Computed values

| Compound | Space group | Case | Functional | Remark | Result | lab value |
|---|---|---|---|---|---|---|
| gaseous PdOBr | - | name: bromooxopalladium | ωB97M-V without VV10//ωB97X-D3(BJ) | - | electric dipole moment 1.78 D | - |
| Ruddlesden-Popper-type Ca2TiO4 | - | (001) film at +2% biaxial strain, space group P42/ncm | r²SCAN+rVV10 | not checked against measurements | elastic strain energy relative to the stress-free state 24.7 meV per formula unit; mean in-plane stress σ∥ (tension positive) 2.0 GPa | - |
| AsSiTa | P4/nmm | r2SCAN structure | r²SCAN + SOC + Boltzmann transport with a constant relaxation time | the same calculation in r2SCAN missed its lab check on Hall coefficients for a constant mean free path; the mean Hall coefficient's sign depends on the scattering that is assumed | ordinary RH (B ∥ a, B → 0, 295 K) -9.49 ×10⁻¹⁰ m³/C; ordinary Hall resistivity per unit field ρH/B at 295 K for weak B along c (negative for electron-like conduction) -20.4 ×10⁻¹⁰ m³/C; orientationally averaged weak-field ordinary Hall coefficient at 295 K -13.1 ×10⁻¹⁰ m³/C | - |
| gaseous c-C4H7F | - | name: fluorocyclobutane | ωB97M-V//ωB97X-D3(BJ) | - | ionization energy without geometry relaxation 11.12 eV; adiabatic ionisation potential (AIP) 9.86 eV | - |
| Ti(CH3NCH2)(N(CH3)2)2Cp adsorbed on Si-terminated C49-TiSi2(021) (axes a < c < b) | - | - | rev-vdW-DF2 | this method missed its lab check | formation energy referenced to solid Ti and gas-phase CH4, NH3 and H2 8.24 eV | - |
| bare Ru(0001) | - | reaction Ru(dmbd)(CO)3 → C9H9O3Ru* + H* (by C-H scission; Ru(dmbd)(CO)3 = tricarbonyl(2,3-dimethylbutadiene)ruthenium) at a full inhibitor layer of (dimethylamino)trimethylsilane (bound by SiMe3(NMe2) → SiC5H14N* + ½ H2; 1.9 per nm²), 1.57 nm² cell, gas at 10 Pa | transition-state theory on r²SCAN+rVV10 | not checked against measurements; assumes that the H is carried off; the inhibitors move aside, over an unknown barrier; with estimated vibrations | log10(net TOF / s⁻¹) at 150 °C, without competing reactions -10.0; log10(net TOF / s⁻¹) at 250 °C, without competing reactions -8.6; log10(net TOF / s⁻¹) at 350 °C, without competing reactions -7.7 | - |
| second transition state in the aqueous cleavage of the Si-Si bond of SiH(SiH3)2-SiH3 (a cluster model of silicon) by HO2⁻ (keeping its O-O bond) | - | 3 further explicit waters, etchant at 1 mol/L, associative path; at this point: Si-Si breaks and H transfer | B3LYP-D4/C-PCM | - | length of the Si–Si bond to the leaving group 2.783 Å; imaginary frequency magnitude 141 cm⁻¹ | - |
| Ge6La2Zn3 | Cmcm | axes c < a < b | r2SCAN | - | unit cell dimension a 6.002 Å; lattice constant b 24.942 Å; lattice parameter c 5.995 Å | a = 5.969, b = 24.987, c = 5.958 Å (293 K, diffraction, on the paper's own axes) |
| reaction Mo((CH3)3CN)2(N(CH3)2)2* → Mo((CH3)3CN)2(N(CH3)2)* + N(CH3)2* on Mo(111) | - | - | r²SCAN+rVV10//rev-vdW-DF2 | this method puts whole depositions too far uphill | ΔrE for separately adsorbed species -1.79 eV | - |
| amorphous InGaZnO4 (cooled at 270 K/ps) | - | O atom (bonded to 3 In and 1 Zn; 3.77 Å from the defect) at an O vacancy (charge +2; the missing O was bonded to 1 In and 3 Zn; nearest metals Zn at 1.9 Å, Zn at 2.1 Å, In at 2.6 Å, Zn at 2.9 Å and Ga at 3.3 Å) | r2SCAN | not checked against measurements; a learned potential made the glass; includes a lasting rearrangement of the glass; without the cell's charged background, about 0.2 eV higher per unit of positive charge; with the core hole its sign may differ | ΔEB(O 1s, initial state) with respect to the pristine-film O average -0.17 eV; ΔEB(O 1s, initial state) with respect to the same site in the defect-free cell -0.60 eV | - |
| an adlayer of C6H6 on W(110) | - | 1.78 nm² cell | RPBE//rev-vdW-DF2 | not checked against measurements; at best metastable in rev-vdW-DF2; a forced packing, past saturation | mean adsorption energy (per adsorbate, negative for favorable adsorption) at a surface density of 3.4 nm⁻² 0.20 eV | - |
| OH-terminated α-Al2O3(0001) with a bridging OH density of 15.3 nm⁻² | - | ordered monolayer of the aminosilane C15H35NSi (O-H* + R-SiMe2(NMe2) → O-SiMe2R* + HNMe2, R = undecyl), 3.41 molecules per nm², 2 per cell | rev-vdW-DF2 | - | number of tail bonds in the gauche conformation 1 per cell; mean number of surface anchoring bonds 1 per molecule; average length of the bonds between the molecule's silicon and surface oxygen 1.68 Å | - |
| wurtzite BeO | P63mc | Li incorporated on the Be sublattice | HSE06 | a lower state may be missing; the host's gap may be too narrow; not checked against measurements | (+/0) CTL above the VBM 0.23 eV; (+/0) CTL below the CBM 9.33 eV; (0/−) CTL above the VBM 0.81 eV; (0/−) CTL below the CBM 8.76 eV | - |
| amorphous In-Ga-Zn oxide (In:Ga:Zn = 3:1:2) | - | In atom (bonded to 6 O at 2.15 to 2.29 Å), defect-free, quenched sample 3 | LAK on r²SCAN geometries | such values missed their lab check, which had only other elements; a learned potential made the glass | ¹¹⁵In C_Q -125 MHz | - |
| additional O atom in a-Ru70Ta30 | - | mean over cells | r2SCAN | not checked against measurements; a learned potential made the glass | zero-point correction to the activation energy of permeation (from triplet O2 gas) 0.01 eV | - |
| the reaction AlHI* → AlI* + H* on Al/Co-terminated CoAl(110) | - | - | RPBE//rev-vdW-DF2 | - | transition-state energy relative to the adsorbed reactant 0.02 eV | - |
| N2OSi2 | Cmc21 | vacant Si site, net spin 1 μB at charge -1 and 0 μB at charge -2, in a metastable form at charge -2 | HSE06 | one charge is never the lowest (negative U); the carrier changes its orbital on the way; from an extrapolated curve; such barriers missed their lab check, and real ones can be far lower | ΔEb for hole capture, q = -2 (classical, from potential energy curves along the configuration coordinate) 0.51 eV | - |
| In2NiY | Cmcm | r2SCAN structure, axes a < c < b | HSE06 | - | ⟨vF⟩ 6.32 ×10⁵ m/s | - |
| monoclinic HfO2 | P21/c | Si incorporated on the Hf sublattice paired with Y incorporated on the Hf sublattice, charge -1, C1 symmetry, local vibrational mode: the highest of 3, mainly a stretch of O-Si | r2SCAN | its lab check passed, but had no case like this; the structure may be metastable in r2SCAN | ²⁸Si→³⁰Si isotope shift of the harmonic frequency for the defect's Si atom -11.0 cm⁻¹; change in harmonic vibrational frequency on ¹⁸O labelling of one ¹⁶O lying 1.63 Å from the Si of the defect -34.7 cm⁻¹ | - |
| LuPd2Si2 | I4/mmm | - | r²SCAN + Boltzmann transport | this method missed its lab check | electron-phonon resistivity at 673 K along [100] 53.0 micro-ohm cm; electron-phonon resistivity at 673 K along [001] 22.9 micro-ohm cm; phonon-limited electrical resistivity at 673 K, averaged over directions 36.9 micro-ohm cm | - |
| elementary step Al(CH3CH(CH2)CH3)3Cl* + Rh(CO)2* → Al(CH3CH(CH2)CH3)2Cl* + Rh(CH3CH(CH2)CH3)(CO)2* on the mixed Al/Rh termination of RhAl(110) | - | - | rev-vdW-DF2 | this method missed its lab check | activation energy relative to the separately adsorbed reactants 0.60 eV | - |
| Si(100) (2×1) reconstructed surface with every dimer atom capped by one H | - | reaction Si-H* + HfCpCl3 → Si-Cl* + HfH(C5H5)Cl2 (HfCpCl3 = trichloro(cyclopentadienyl)hafnium), 1.18 nm² cell, gas at 10 Pa | transition-state theory on ωB97M-V//r²SCAN+rVV10 | r2SCAN+rVV10 missed its lab check on sticking probabilities | Arrhenius activation energy referenced to the adsorbed state at 250 °C 1.22 eV; log10 of the surface reaction rate constant relative to the adsorbed state, k in s⁻¹, T = 250 °C 0.1; log10 of the rate constant of the reverse reaction in s⁻¹ at 250 °C 8.8; log10 of the reaction probability at 250 °C -12.5 | - |
| gas-phase MoOCl3 + SiH3 abstraction product complex before separation into MoOCl2 and SiH3Cl | - | triplet | ωB97M-V//ωB97X-D3(BJ) | not checked against measurements | ΔH_298 with respect to the isolated reactants -179.1 kJ mol⁻¹ | - |
| CoSi | P213 | disorder due to antisite defects, long-range order parameter 0.50, where 1 is ordered and 0 random, begun with parallel moments, atoms at rest, averaged over directions | LDA + Kubo-Greenwood on PBEsol geometries | not checked against measurements; the true value may be far higher, owing to localization; the lattice partly rebuilt itself on relaxing; a cell changed shape, which a film might not allow; not fully relaxed | spin-up residual resistivity (spin parallel to the initial moments) 500 micro-ohm cm; single-spin-channel residual resistivity ρ0 (spin antiparallel to the initial magnetisation) 510 micro-ohm cm | - |